{"compound": "CsBaH3", "space_group": "Pm-3m", "method": "SevenNet-0 (machine-learned potential)", "bulk elastic modulus [GPa]": 13}
{"compound": "CdTe", "space_group": "R-3m", "method": "HSE06+D3", "bulk elastic modulus [GPa]": 21, "experiment": "CdTe (F-43m): bulk modulus 42.4 GPa"}
{"compound": "La2TiZnAs2O2", "space_group": "P-4m2", "method": "PBEsol", "bulk elastic modulus [GPa]": 84}
{"compound": "V2NbHfN4", "space_group": "P4/mmm", "method": "PET-OMat-S (machine-learned potential)", "bulk elastic modulus [GPa]": 263}